Calculated properties

## trigonal Pt3Se6Te2Zr in P3m1
r²SCAN+D3(BJ) results
DOS within ~0.4 eV of EF: 0.274 states/eV per atom

## monoclinic AsBa2BiZn in P21/m, -3% equibiaxial strain in (010), other strain components zero
HSE06 results
theoretical direct band gap: 0.749 eV
elastic strain energy: 13.61 meV/atom
average in-plane stress (tensile positive): -2.059 GPa

## NaLaIn2I6 in R3
PBEsol results
C13: 11.23 GPa
C33: 13.82 GPa
C44: 4.45 GPa
Voigt-Reuss-Hill Poisson ratio ν_VRH: 0.396
longitudinal sound velocity vl (polycrystalline): 2.002 km/s
transverse elastic wave velocity in the polycrystal: 0.830 km/s

## SrCu3Ge4O12 in Im-3
HSE06 results
net magnetic moment μ: 0.15 μB/atom

## L12 AgPt3 in Pm-3m, uniaxially strained by +0.75% along [111]
r2SCAN results
average volume per atom: 15.7 Å^3/atom
observed: unstrained AgPt3 (Pm-3m): volume = 14.83 Å³/atom (diffraction)

## La3Mg4Tb in P4/mmm
SevenNet-l3i5 (machine-learned potential) results
formation enthalpy: -0.11 eV atom⁻¹

## rhombohedral InLuO3 in R3c, in the LuBiO3 lattice
HSE06 results
bulk modulus B: 53 GPa

## CaCr2S4 in P2/m, spins parallel
PBEsol results
largest atomic spin magnetic moment: 2.870 μ_B